Task: estimate the optB88-vdW result for neutral V_Au in rubidium gold oxide Rb4Au2O (C2/m) (35-atom cell, μi = μi(pure element)) (remark: doubtful: it includes the strain energy of another functional's geometry).
Answer: formation enthalpy 0.65 eV

Q: What does GW (G0W0@r2SCAN) give for KHS (Pmc21)?
A: The theoretical maximum gap around the Fermi energy is 5.713 eV and the theoretical E_gap (HOMO-LUMO) is 5.713 eV.

Task: estimate the DFT-HSE06 result for the (110) face of calcium pyrovanadate (Ca2V2O7) (C2/m) (film 11.2 angstroms in thickness).
Answer: theoretical lowest direct bandgap 5.001 eV
Experimentally, bulk Ca2V2O7 (P-1) has a band gap of 2.67 eV (powder, UV-visible absorption edge).

Q: What does HSE06@PBE give for a free-standing 2D crystal of zirconium trisulfide (ZrS3) (P21/m) (2-layer-thick film)?
A: The theoretical VBM–CBM gap is 2.16 eV.
Experimentally, bulk ZrS3 (monoclinic, P21/m) has an optical gap of 2.17 eV (single crystal, optical transmission).

Q: What does DFT-r2SCAN give for Sc4SiGeO10 (I-4m2)?
A: The orientationally averaged effective hole mass (harmonic average) is 1.988 m_e, the arithmetic mean of the Voigt and Reuss shear moduli is 87.52 GPa, the Young's modulus E in the Hill approximation is 224.2 GPa, the energy of mixing ΔE_mix (reference states: Sc2SiO5 and Sc2GeO5, both in space group I41/amd) is 3.361 meV per atom, the Poisson's ratio (Voigt–Reuss–Hill average) is 0.281 and the longitudinal sound velocity vl (polycrystalline) is 8.988 km s⁻¹.

Task: estimate the HSE06+D3(BJ) result for a sheet of BiSF (Pnma) (2 layers).
Answer: electron affinity (EA) 3.72 eV

Q: What does DFT-PBEsol give for the (010) surface of Cd2Hg2STe3 (Cm) (6.7 Å film)?
A: The IP is 5.22 eV.

Q: What does DFT-HSE06 give for C substituting for O in Ba4In2O (P21/m) (1 in 4)?
A: The energy of substitution is 7.60 eV.